formula  symmetry  system  theory  remark  result  expt.
cubic Ir3Al  Pm-3m  with the lattice vectors of Ir3In  PBEsol  -  density of states within about 0.2 eV of the Fermi level 1.139 states/eV per atom; mean Fermi velocity 3.093 10⁵ m/s  -
Ti2MoN3  P-3m1  at 20 GPa  PBEsol  -  density of states within about 0.2 eV of the Fermi level 0.464 states/eV per atom  -
GaNbSe2Te2  P-6m2  -  rev-vdW-DF2  -  density of states within about 0.2 eV of the Fermi level 1.131 states/eV per atom  -
hexagonal Ni6Si2Ge  P-6  -  LDA  -  density of states within about 0.2 eV of the Fermi level 0.296 states/eV per atom  -
fcc Pb  -  external pressure of 1 GPa  PBEsol  -  density of states within about 0.2 eV of the Fermi level 0.485 states/eV per atom; mean Fermi velocity 14.48 10⁵ m/s; Drude plasma energy (mean over directions) 9.641 eV; resistivity times mean free path, ρλ (mean over directions) 7.846 10⁻¹⁶ Ω m²  Pb (Fm-3m) at ambient pressure: plasma energy = 7.36 eV (from a Drude fit to permittivity)
cubic Pt2CuPb  Fm-3m  with the lattice vectors of Pt2CuHg  PBEsol  -  density of states within about 0.2 eV of the Fermi level 0.476 states/eV per atom; mean Fermi velocity 7.729 10⁵ m/s  -
rhombohedral Hf5Al2C3  R-3m  external pressure of 4 GPa  r2SCAN  -  density of states within about 0.2 eV of the Fermi level 0.256 states/eV per atom  -
tetragonal RuCoNiSi6  I4mm  external pressure of 4.5 GPa  optB86b-vdW  -  density of states within about 0.2 eV of the Fermi level 0.354 states/eV per atom  -
monoclinic C3Si5  Cm  -  PBEsol  -  density of states within about 0.2 eV of the Fermi level 0.226 states/eV per atom  -
FeReS4  P2/m  -  LDA (VWN)  -  density of states within about 0.2 eV of the Fermi level 0.323 states/eV per atom  -
orthorhombic ZrTiSi2  Pmn21  -3% [100] uniaxial strain  PBE  -  density of states within about 0.2 eV of the Fermi level 0.320 states/eV per atom; energy relative to the unstrained cell 9.097 meV/atom; uniaxial stress, positive in tension -5.864 GPa  -
orthorhombic Zr2HfTaGe4  Pmmm  under biaxial strain of +1% in the (010) plane, other dimensions fixed  optB88-vdW  -  density of states within about 0.2 eV of the Fermi level 0.452 states/eV per atom  -
orthorhombic NbW  Cmmm  external pressure of 3 GPa  SCAN  -  density of states within about 0.2 eV of the Fermi level 0.590 states/eV per atom  -
rhombohedral Zr5Al2C3  R-3m  +3% [11-20] uniaxial strain  PBEsol  -  density of states within about 0.2 eV of the Fermi level 0.303 states/eV per atom; energy relative to the unstrained cell 11.73 meV/atom; uniaxial stress, positive in tension 7.608 GPa  -
full-Heusler LiIrGa2  -  under biaxial strain of -1.5% in the (001) plane  rSCAN  -  density of states within about 0.2 eV of the Fermi level 0.355 states/eV per atom; mean Fermi velocity 8.664 10⁵ m/s  -
trigonal NbMoSSe3  P3m1  -  revPBE  -  density of states within about 0.2 eV of the Fermi level 0.486 states/eV per atom  -
rhombohedral SrCu2Ga  R-3m  +0.5% [0001] uniaxial strain  PBE  -  density of states within about 0.2 eV of the Fermi level 0.479 states/eV per atom; mean Fermi velocity 6.315 10⁵ m/s  -
Ti5CN4  C2/m  +0.75% shear strain between [001] and [010]  r2SCAN  -  density of states within about 0.2 eV of the Fermi level 0.348 states/eV per atom; energy relative to the unstrained cell 0.369 meV/atom; shear stress 1.620 GPa  -
hexagonal HfZr  P-6m2  under biaxial strain of +2% in the (0001) plane  r2SCAN  -  density of states within about 0.2 eV of the Fermi level 0.743 states/eV per atom; mean Fermi velocity 3.827 10⁵ m/s  -
rock-salt NdS  -  -2.4% [001] uniaxial strain  PBEsol+U  -  density of states within about 0.2 eV of the Fermi level 0.499 states/eV per atom; mean Fermi velocity 7.231 10⁵ m/s; spin polarisation near the Fermi level 22.10 %; largest spin moment on one atom 2.935 μB; energy relative to the unstrained cell 10.31 meV/atom; uniaxial stress, positive in tension -6.319 GPa  -
hexagonal CuCd4As3  P-6m2  external pressure of 0.5 GPa  LDA  -  density of states within about 0.2 eV of the Fermi level 0.336 states/eV per atom  -
tetragonal CaSrNb2O6  P4/mmm  -  LAK  doubtful  density of states within about 0.2 eV of the Fermi level 0.254 states/eV per atom  -
tetragonal La6ZnGeC2  P4/mmm  -  revPBE  -  density of states within about 0.2 eV of the Fermi level 0.936 states/eV per atom  -
orthorhombic HfTiSi2  Pmc21  uniaxially strained by +2.4% along [100], zero transverse strain  optB88-vdW  -  density of states within about 0.2 eV of the Fermi level 0.270 states/eV per atom  -